| compound | space group | system | method | remark | highest-frequency Γ mode without LO–TO splitting [1/cm] | measured |
|---|---|---|---|---|---|---|
| Zn₂Hg₅Te₇ | I4̄m2 | - | PET-OMat-S (machine-learned potential) | without LO-TO splitting | 166 | - |
| SnPtGe | F-43m | - | DFT-LDA | without LO-TO splitting | 161 | - |
| Sc2InAlN4 | C2/m | -2.4% uniaxial strain along [100], other dimensions held | DFT (PBEsol) | without LO-TO splitting | 666 | - |
| barium disilicide | P6/mmm | - | MACE-MPA-0 (machine-learned potential) | without LO-TO splitting | 304 | BaSi2 (orthorhombic, Pnma): highest zone-centre phonon 486 cm⁻¹ (film, Raman microscopy) |
| ordered Al₀.₅In₀.₅N | P4̄m2 | +1% uniaxial strain along [100] | DFT (PBEsol) | without LO-TO splitting | 621 | - |
| SrBa₂SeO₆ | Fm3̄m | - | DFT (PBEsol) | without LO-TO splitting | 716 | - |
| La₂NCl | R3̄m | - | DFT (PBEsol) | without LO-TO splitting | 369 | - |
| Zn₂Ba₂OSe₂F₂ | I4/mmm | - | DFT-LDA | without LO-TO splitting | 353 | - |
| ordered Cd₀.₅Hg₀.₅Se₀.₅Te₀.₅ | R3m | +1% biaxial strain in the (0001) plane | SevenNet-l3i5+D3(BJ) (machine-learned potential) | without LO-TO splitting | 165 | - |
| Zn₅CdS₄Se₂ | P3m1 | +2.25% shear strain between [11-20] and [1-100] | Stillinger-Weber (force field) | without LO-TO splitting | 458 | - |
| ordered In₀.₅Al₀.₅P₀.₅Sb₀.₅ | Pmc2₁ | - | DFT (PBEsol) | without LO-TO splitting | 378 | - |
| tantalum phosphide | I4₁md | - | optB88-vdW | without LO-TO splitting | 403 | highest zone-centre phonon 411 cm⁻¹ (single crystal, Raman at room temperature) |
| KLaGe2O6 | Imm2 | - | DFT (PBEsol) | without LO-TO splitting | 770 | - |
| Li2InAlSeS3 | P1 | -0.8% biaxial strain in the (001) plane | PET-MAD-S 1.6 (machine-learned potential) | without LO-TO splitting | 428 | - |
| CaSr₂Te₃ | P3̄m1 | - | MACE-MPA-0 (machine-learned potential) | without LO-TO splitting | 189 | - |
| Ti₂Ge₃C₅ | R3m | - | DFT (PBEsol) | without LO-TO splitting | 748 | - |
| HgRh2O4 | Fd-3m | - | DFT (r2SCAN) | without LO-TO splitting | 603 | - |
| Au2InO4 | I41/a | - | DFT (r2SCAN) | without LO-TO splitting | 557 | - |
| cesium hexafluorotantalate | Fm3̄m | - | PET-MAD-S 1.6 (machine-learned potential) | without LO-TO splitting | 681 | - |
| HfBaSb₂O₈ | C2/m | on the lattice of BaHfAs2O8 | DFT (PBEsol) | without LO-TO splitting | 849 | - |
| In₄GaAsBi₄ | R3m | - | PET-OMat-S (machine-learned potential) | without LO-TO splitting | 185 | - |
| TlPF6 | R-3m | +1.6% biaxial strain in the (0001) plane, other dimensions held | DFT (PBEsol) | without LO-TO splitting | 780 | - |
| fluorite-type CoSi2 | Fm-3m | +4.5% shear strain between [110] and [001] | PET-OMat-S (machine-learned potential) | without LO-TO splitting | 347 | - |
| PbO | P63/mmc | on the lattice of BaO | DFT (PBEsol) | without LO-TO splitting | 298 | - |
| AuNiTe | P4/nmm | - | hybrid DFT (HSE06) | without LO-TO splitting | 181 | - |
| Zn₂IrSr | R3m | -4.5% biaxial strain in the (0001) plane, other dimensions held | HSE12s | without LO-TO splitting | 277 | - |
| ordered Ba₀.₅Sr₀.₅Mg₂ | F4̄3m | - | PET-OMAD-S (machine-learned potential) | without LO-TO splitting | 220 | - |
| NbCsNa₂O₄ | I4̄2m | -1% biaxial strain in the (001) plane | BLYP+D3(BJ) | without LO-TO splitting | 790 | - |
| rhombohedral sulfur | - | - | rVV10 | without LO-TO splitting | 430 | highest zone-centre phonon 471 cm⁻¹ (183 K, Raman) |
| AlCuRh₂ | Fm3̄m | - | hybrid DFT (HSE06) | without LO-TO splitting | 302 | - |
| Tl₃H₂Br | Immm | at 1.5 GPa | DFT (PBEsol) | without LO-TO splitting | 790 | - |
| ZnCuCoZr | F4̄3m | - | DFT (r2SCAN) | without LO-TO splitting | 237 | - |